According to DFT-r2SCAN, LaNiAs (P6$_{3}$/mmc) has a volume of 20.6 Å³/atom.
At the DFT-r2SCAN level, BaNi$_{2}$Al$_{3}$ (Cmcm) shows a volume of 18.0 Å³/atom.
According to r2SCAN+rVV10, Ho$_{4}$OsTe (Pnma) has a volume of 25.4 Å³/atom.
At the r2SCANh level, Rb4BiAsI10O30 (C2) shows a volume of 17.5 Å³/atom.
According to DFT-r2SCAN, Ti24SiC9PN6S (Cm) (no spin) has a volume of 12.2 Å³/atom.
At the r2SCAN+rVV10 level, ZnMnIn$_{4}$S$_{8}$ (Cm) shows a volume of 23.1 Å³/atom.
When ZnFe2O4 (Fd-3m) is measured, the volume is 10.74 Å³/atom (diffraction). According to r2SCAN+U, zinc ferrite (Imma) has a volume of 10.6 Å³/atom.
At the DFT-r2SCAN level, CaSiSbP (I2$_{1}$2$_{1}$2$_{1}$) shows a volume of 26.2 Å³/atom.
According to DFT-r2SCAN, CePtGe$_{2}$ (Immm) has a volume of 20.3 Å³/atom.
At the DFT-r2SCAN level, Gd$_{2}$NCl$_{3}$ (P$\bar{1}$) shows a volume of 24.0 Å³/atom.
At the rev-vdW-DF2 level, Sb2Se2S (R-3m) shows a volume of 26.1 Å³/atom.
According to DFT-PBEsol, Zr$_{3}$Zn$_{3}$N (Fd$\bar{3}$m) has a volume of 15.4 Å³/atom.
Experimentally, Tl2CdGeTe4 (I-42m) has a volume of 31.08 Å³/atom (175 K, diffraction). According to HSEsol, Tl$_{2}$CdGeTe$_{4}$ (I$\bar{4}$2m) has a volume of 30.9 Å³/atom.
According to DFT-r2SCAN, Rh$_{4}$SiAs$_{3}$ (Pm) has a volume of 15.1 Å³/atom.
At the r2SCAN+rVV10 level, PdTa$_{3}$S$_{6}$ (P6$_{3}$22) (NM calculation) shows a volume of 17.8 Å³/atom.
Experimentally, BaIn2O4 (P21/c) has a volume of 14.68 Å³/atom (diffraction). At the DFT-r2SCAN level, BaIn$_{2}$O$_{4}$ (Pnma) shows a volume of 14.2 Å³/atom.
According to r2SCAN0, CuMg$_{7}$Sc$_{16}$O$_{32}$ (P$\bar{4}$3m) has a volume of 11.8 Å³/atom.
At the DFT-r2SCAN level, SrCa$_{4}$O$_{5}$ (C2/m) shows a volume of 14.4 Å³/atom.
According to DFT-r2SCAN, MoRu3 (P-6m2) has a volume of 14.0 Å³/atom.
According to DFT-r2SCAN, Hf$_{2}$ReGa (P4/mmm) has a volume of 17.8 Å³/atom.
Measurements on CoB (Pnma) find a volume of 7.86 Å³/atom (diffraction). According to DFT-r2SCAN, cobalt monoboride (Pnma) has a volume of 7.5 Å³/atom.
According to r2SCAN+rVV10, Sb5Se (Imm2) has a volume of 29.0 Å³/atom.
According to DFT-r2SCAN, Nd2CoRuSi2 (P-4m2) has a volume of 19.6 Å³/atom.
According to DFT-r2SCAN, BaMn2As2 (I4/mmm) has a volume of 23.4 Å³/atom.